At the GGA-PBE level, C54 TiSi2 (Fddd) (+1.2% biaxial strain in the (001) plane) shows a lattice constant a of 4.861 angstrom, a unit cell dimension b of 8.364 angstrom, a c of 8.536 angstrom, a density of 3.982 g/cc, an average distance from each atom to its closest neighbor of 2.546 angstrom and a smallest first-neighbour distance of titanium of 2.560 angstrom. In experiments on TiSi2 (Fddd), a = 4.8, b = 8.27, c = 8.55 Å (quoted from Rosenkranz and Frommeyer, on the paper's own axes). In experiments on unstrained TiSi2 (Fddd), the density is 4.13 g/cm³ (pycnometry). According to DFT-LDA, FeMnCdPb (P4mm) (at 4.5 GPa) has a net magnetization of 1.52 μB per atom. According to GGA-PBE, VNb₂CN₂ (Immm, #71) (remark: doubtful) has a formation energy of -0.85 eV atom⁻¹. At the GGA-PBE level, FeCoB (Pbcm, #57) (ε_[001] = +1.5%, uniaxial) shows a net magnetization of 1.01 μB per atom.